{"formula": "MgZn2N2", "sg": "P-3m1", "xc": "HSE06", "calculated direct band gap [eV]": 1.471}
{"formula": "Zn4SSe2Te", "sg": "R3m", "xc": "HSE06", "calculated direct band gap [eV]": 1.342, "hole effective mass (harmonic mean over directions) [m_e]": 0.311}
{"formula": "AlNbO4", "sg": "P2/c", "xc": "PBEsol", "calculated direct band gap [eV]": 3.427}
{"formula": "BaCO3 (barium carbonate)", "sg": "R32, #155", "xc": "MS-PBEl", "calculated direct band gap [eV]": 4.901}
{"formula": "K2CdSiS3Te", "sg": "Cm, #8", "case": "in the Ag2CdSiS3Te lattice", "xc": "M06", "calculated direct band gap [eV]": 2.982}
{"formula": "InGaAl2N4", "sg": "I-42m, #121", "case": "(001) in-plane biaxial strain of +2.4%", "xc": "GW (G0W0 from r²SCAN)", "calculated direct band gap [eV]": 3.225}
{"formula": "In2C", "sg": "P6_3/mmc, #194", "xc": "HSE06", "remark": "doubtful", "calculated direct band gap [eV]": 0.325}
{"formula": "NaLiGa2S4", "sg": "I-4, #82", "xc": "r2SCAN", "calculated direct band gap [eV]": 3.462}
{"formula": "BaGaAs", "sg": "P3m1, #156", "xc": "LDA", "remark": "doubtful: the gap is so narrow that the bands may be crossed or inverted", "calculated direct band gap [eV]": 0.731}
{"formula": "RbIn4I5", "sg": "I4/m, #87", "case": "(001) in-plane biaxial strain of +0.75%", "xc": "HSE06", "calculated direct band gap [eV]": 2.454, "E_strain [meV per atom]": 0.497, "average in-plane normal stress (+ tensile, − compressive) [GPa]": 0.230}
{"formula": "cadmium tin diphosphide chalcopyrite", "case": "+2.25% shear, axes [001] and [100]", "xc": "DD-RSH-CAM", "calculated direct band gap [eV]": 1.076, "experiment": "unstrained CdSnP2 (I-42d): band gap = 1.17 eV"}
{"formula": "ScSnSbTe4", "sg": "R3m, #160", "case": "under uniaxial strain of +1% in the [0001] direction", "xc": "optB86b-vdW", "calculated direct band gap [eV]": 0.538}
{"formula": "CaZn2PBr3", "sg": "Pm", "xc": "evGW@r²SCAN", "calculated direct band gap [eV]": 3.918}
{"formula": "GaAlB3N5", "sg": "R3m, #160", "case": "5 GPa", "xc": "HSE06", "calculated direct band gap [eV]": 4.873}
{"formula": "BaMg2S3", "sg": "P-3m1, #164", "xc": "PBE0", "calculated direct band gap [eV]": 3.751}
{"formula": "LuSbO4", "sg": "P21/c", "xc": "PBEsol", "calculated direct band gap [eV]": 2.038}
{"formula": "Li2NaInCl6", "sg": "R3, #146", "xc": "LDA", "calculated direct band gap [eV]": 3.482}
{"formula": "Al3As2Sb", "sg": "P31m, #157", "case": "in the Ga3As2Sb lattice", "xc": "PBEsol", "calculated direct band gap [eV]": 0.853}
{"formula": "ZnAl2GeN4", "sg": "I-42m, #121", "xc": "PBEsol", "calculated direct band gap [eV]": 2.798}
{"formula": "Ga2AlP2As", "sg": "Imm2, #44", "case": "(010) in-plane biaxial strain of +1%", "xc": "HSE06", "calculated direct band gap [eV]": 2.485}
{"formula": "ZnZrF6", "sg": "R-3", "xc": "ωB97X", "calculated direct band gap [eV]": 14.20}
{"formula": "Zn2ScAl3O8", "sg": "R-3m, #166", "xc": "r²SCAN+D3(BJ)-ATM", "calculated direct band gap [eV]": 4.342}
{"formula": "Sr2AuP", "sg": "R3m, #160", "xc": "PBE0", "calculated direct band gap [eV]": 1.663}
{"formula": "RbKAs2F8", "sg": "C2, #5", "xc": "r2SCAN", "calculated direct band gap [eV]": 5.379}
{"formula": "AlInSbBi", "sg": "Pmm2, #25", "case": "(010) in-plane biaxial strain of -2.4%", "xc": "PBE0", "remark": "doubtful: the run may have ended in a false, metastable or unconverged electronic or spin state", "calculated direct band gap [eV]": 0.335}
{"formula": "PbMgS2", "sg": "R-3m, #166", "xc": "HSE06", "calculated direct band gap [eV]": 2.017}
{"formula": "LaYCN2O2", "sg": "P3m1", "case": "at 10 GPa", "xc": "LDA", "calculated direct band gap [eV]": 3.841}
{"formula": "ZnTiF6", "sg": "Fm-3m", "case": "+3% biaxial strain in the (001) plane", "xc": "r2SCAN", "calculated direct band gap [eV]": 4.771}
{"formula": "zinc-blende cadmium monosulfide", "case": "+2.25% shear, axes [001] and [110]", "xc": "HSE06", "calculated direct band gap [eV]": 2.087, "experiment": "unstrained CdS (sphalerite, F-43m): band gap = 2.42 eV (298 K)"}
{"formula": "ordered MgS0.25Te0.75", "sg": "P3m1, #156", "xc": "HSE06", "calculated direct band gap [eV]": 2.706, "hole effective mass (harmonic mean over directions) [m_e]": 0.529}
{"formula": "SrGe2I6", "sg": "C2/m, #12", "xc": "rev-vdW-DF2", "calculated direct band gap [eV]": 2.408}
{"formula": "zinc-blende boron monoarsenide", "case": "under uniaxial strain of -3% in the [001] direction", "xc": "LDA", "calculated direct band gap [eV]": 2.937, "experiment": "unstrained BAs (zinc blende, F-43m): smallest direct gap = 4.12 eV (300 K, spectroscopic ellipsometry)"}